Calculated properties

Cu3SbSe4 [I-42m], +2% biaxial strain parallel to (001) by DFT (PBEsol) → density of states within about 0.2 eV of the Fermi level 0.343 states/eV per atom, energy relative to the unstrained cell 3.528 meV/atom, mean in-plane stress, positive in tension 1.254 GPa
In2SbBr [P-6m2] by PBE+D3(BJ) → density of states within about 0.2 eV of the Fermi level 0.444 states/eV per atom
CrMoC [I-4m2], keeping the WMoC lattice by r²SCAN+rVV10 → density of states within about 0.2 eV of the Fermi level 0.793 states/eV per atom
ReSSe [R3m] by optB88-vdW → density of states within about 0.2 eV of the Fermi level 0.718 states/eV per atom, mean Fermi velocity 3.385 10⁵ m/s
Co4GeSi [P-6m2], on the lattice of Pd4GeSi by DFT (PBE) → density of states within about 0.2 eV of the Fermi level 1.740 states/eV per atom, spin polarisation near the Fermi level -67.08 %, largest spin moment on one atom 1.639 μB
LaMnCuGe2 [I-4m2] by DFT (PBE) → density of states within about 0.2 eV of the Fermi level 0.518 states/eV per atom, spin polarisation near the Fermi level -30.50 %, largest spin moment on one atom 3.328 μB
PtIrNi2Si4 [Pm] by DFT (PBEsol) → density of states within about 0.2 eV of the Fermi level 0.287 states/eV per atom
RuNiAl2 [P4/mmm], -1.5% [100] uniaxial strain, lateral dimensions fixed by DFT (PBEsol) → density of states within about 0.2 eV of the Fermi level 0.346 states/eV per atom, mean Fermi velocity 5.353 10⁵ m/s, energy relative to the unstrained cell 2.625 meV/atom, uniaxial stress, positive in tension -4.713 GPa
Ti2NbTaSi4 [Pmmm] by DFT (PBEsol) → density of states within about 0.2 eV of the Fermi level 0.538 states/eV per atom
GeMoCSn [R3m], keeping the GeVCSn lattice by rev-vdW-DF2 → density of states within about 0.2 eV of the Fermi level 0.875 states/eV per atom, mean Fermi velocity 3.788 10⁵ m/s
KLaTiNbO6 [F-43m], keeping the KLaZrNbO6 lattice by vdW-DF-C09 → density of states within about 0.2 eV of the Fermi level 0.241 states/eV per atom
Nb4AsP3 [C2], +0.75% biaxial strain parallel to (010) by r2SCAN meta-GGA (remark: doubtful) → density of states within about 0.2 eV of the Fermi level 0.102 states/eV per atom
TaOSe [Cmmm] by DFT (PBE) → density of states within about 0.2 eV of the Fermi level 0.495 states/eV per atom, shear modulus (Hill average) 74.46 GPa, Young's modulus (Hill average) 192.1 GPa
TaNbN2 [P3m1] by r2SCAN meta-GGA → density of states within about 0.2 eV of the Fermi level 0.224 states/eV per atom, mean Fermi velocity 3.326 10⁵ m/s
TiVO3 [R3c] by r2SCAN meta-GGA (remark: not the ground state) → density of states within about 0.2 eV of the Fermi level 0.357 states/eV per atom, spin polarisation near the Fermi level 24.47 %, largest spin moment on one atom 1.645 μB
TaReS4 [P-6m2] by r2SCAN meta-GGA → density of states within about 0.2 eV of the Fermi level 0.677 states/eV per atom
MgCd [P3m1], +4.5% biaxial strain in the (0001) plane, other dimensions held by DFT (PBE) (remark: doubtful: the k-mesh, or the interpolation on it, may be too coarse) → density of states within about 0.2 eV of the Fermi level 0.445 states/eV per atom
NiMoP2 [P63/mmc], [0001] axis strained uniaxially by -1.2% by DFT-LDA → density of states within about 0.2 eV of the Fermi level 0.281 states/eV per atom, energy relative to the unstrained cell 1.757 meV/atom, uniaxial stress, positive in tension -3.839 GPa
TaW2Mo3 [Pm], +0.75% uniaxial strain along [100] by DFT (PBEsol) → density of states within about 0.2 eV of the Fermi level 0.449 states/eV per atom, energy relative to the unstrained cell 0.768 meV/atom, uniaxial stress, positive in tension 2.169 GPa
VCr5Co4 [P4/mmm] by revPBE → density of states within about 0.2 eV of the Fermi level 0.873 states/eV per atom, spin polarisation near the Fermi level 57.24 %, largest spin moment on one atom 1.728 μB
ZrSi [Fm-3m], keeping the ZrAs lattice by rVV10 → density of states within about 0.2 eV of the Fermi level 0.264 states/eV per atom, mean Fermi velocity 4.247 10⁵ m/s, shear modulus (Hill average) 42.35 GPa, Young's modulus (Hill average) 109.9 GPa, elastic constant C11 211.1 GPa, elastic constant C12 30.39 GPa
WRuIrCo [Pmmm], [100] axis strained uniaxially by +0.75% by DFT (PBEsol) → density of states within about 0.2 eV of the Fermi level 0.531 states/eV per atom, mean Fermi velocity 4.679 10⁵ m/s, energy relative to the unstrained cell 0.826 meV/atom, uniaxial stress, positive in tension 2.677 GPa
Zn4Sb2S [P4/mmm] by DFT-LDA (remark: doubtful) → density of states within about 0.2 eV of the Fermi level 0.279 states/eV per atom
CoPd [P-6m2], keeping the CoAg lattice by DFT (PBE) (remark: doubtful) → density of states within about 0.2 eV of the Fermi level 1.241 states/eV per atom
Be [P63/mmc] by DFT (PBE) → density of states within about 0.2 eV of the Fermi level 0.055 states/eV per atom
CrTiN2 [P4/mmm] by r2SCAN meta-GGA → density of states within about 0.2 eV of the Fermi level 0.308 states/eV per atom, mean Fermi velocity 6.002 10⁵ m/s, spin polarisation near the Fermi level -16.60 %, largest spin moment on one atom 2.678 μB
LaRu3Si2 [P6/mmm], +2.4% biaxial strain in (0001), no Poisson relaxation by DFT-LDA → density of states within about 0.2 eV of the Fermi level 0.938 states/eV per atom
A15 Ta3Au [Pm-3n] by DFT-LDA → density of states within about 0.2 eV of the Fermi level 1.349 states/eV per atom
WMo2 [Fmmm] by DFT-LDA → density of states within about 0.2 eV of the Fermi level 0.558 states/eV per atom, mean Fermi velocity 7.561 10⁵ m/s
HfTi2NiSi4 [Pm], -1.5% [001] uniaxial strain, lateral dimensions fixed by DFT (PBEsol) → density of states within about 0.2 eV of the Fermi level 0.499 states/eV per atom, energy relative to the unstrained cell 1.853 meV/atom, uniaxial stress, positive in tension -2.709 GPa
La2Co3 [Cmce], +2% biaxial strain in the (001) plane by DFT (PBEsol) → density of states within about 0.2 eV of the Fermi level 1.041 states/eV per atom, spin polarisation near the Fermi level -34.15 %, largest spin moment on one atom 0.922 μB; vs lab value: unstrained La2Co3 (Cmce): ordered moment 0.35 μB (powder, for Co, neutron diffraction)
LuIn3 [Pm-3m], -3.6% biaxial strain in the (001) plane, other dimensions held by DFT (PBEsol) → density of states within about 0.2 eV of the Fermi level 0.427 states/eV per atom, energy relative to the unstrained cell 33.72 meV/atom, mean in-plane stress, positive in tension -6.719 GPa